Within RPBE on r2SCAN geometries, AlIr [Pm-3m] is found to have an energy of formation of -0.92 eV per atom. In the lab, it shows a formation enthalpy of -0.9613 eV/atom (powder, direct synthesis calorimetry).

CoTi [Pm-3m] was studied in r2SCAN+rVV10 on rescaled r2SCAN geometries (remark: run without spin, though r2SCAN and PBEsol would make the crystal ferromagnetic), where its energy of formation equals -0.28 eV per atom. Experiment gives CoTi (Pm-3m) a formation enthalpy of -82.6 kJ/mol, or -0.428 eV/atom (298 K, direct synthesis calorimetry).

NiSi2 [Fm-3m] was studied in PBEsol on rescaled r2SCAN geometries, where its energy of formation equals -0.45 eV per atom. As measured, NiSi2 (Fm-3m) has a formation enthalpy of -94.2 kJ/mol (298 K).

Within PBEsol on rescaled r2SCAN geometries, N5Ta4 [I4/m] is found to have an energy of formation of -1.26 eV per atom.